Calculated properties

Compound; Space group; Case; experiment; Theory; Remark; Result
monoclinic W3ZrHf2C6; C2/m; V_W^{×} defect (site 2 of 2), 24-atom supercell, elemental reference states; -; r²SCAN; -; formation energy 3.63 eV
vacancy-ordered double perovskite TiRb2Cl6; Fm-3m; -; volume 27.13 Å³/atom (diffraction); HSE; -; atomic volume 28.9 Å³/atom
Al2AuSc3; -; (110) film, ~10 Å thick, outermost Al replaced by Zn; -; HISS+SOC; -; calculated band-gap energy 0.00 eV
orthorhombic TaYO4; Pmn21; -; TaYO4 (M' monoclinic, P2/c): formation enthalpy -2067 kJ/mol, or -3.571 eV/atom (powder, 298 K, oxide melt solution calorimetry with literature oxide enthalpies); r²SCAN; -; formation energy from the elements -3.34 eV atom⁻¹
NaBeP; P-6m2; (11-20) surface, 20.1 Å film; -; HSE12s; -; ionization potential (IP) 4.30 eV
WFe5Si4; -; (110) film, about 8 Å thick, orientation given in the ordered crystal's axes, with cobalt in place of the outermost iron; -; GGA-PBEsol; -; calculated band-gap energy 0.00 eV
ScHfNi; Pnma; (001) surface, 3.8 Å film; -; GGA-PBEsol; -; work function Φ 3.01 eV
tetragonal Cu2LaMg6; P4/mmm; -; -; GGA-PBEsol; -; "Voigt–Reuss–Hill shear modulus 18.62 GPa; Hill-averaged Young's modulus 49.50 GPa; elastic stiffness c11 61.79 GPa; elastic stiffness c12 37.36 GPa; elastic stiffness c13 43.88 GPa; elastic stiffness c33 60.43 GPa"
tetragonal In3TiZr4(100) slab; I4/mmm; film 10.8 angstroms in thickness; -; GGA-PBEsol; -; work function Φ 3.90 eV
tetragonal AuNiPd2; P4/mmm; Li_Au defect, 1 out of 8; -; GGA-PBEsol; doubtful: the average over energy may be far from the value at the Fermi level itself, and can even change the other way; spin polarisation near the Fermi level -48.31 %
monoclinic AlGaSe3; Cc; -; -; r²SCAN; doubtful; effective mass of electrons 0.32 mₑ
hexagonal Zn3AuPt2Y3(10-10) slab; P-62m; film 18.9 angstroms in thickness; -; r²SCAN; -; "average nearest-neighbor distance 2.760 angstrom; film thickness (nucleus to nucleus) 17.45 angstrom; shortest nearest-neighbor distance 2.661 angstrom"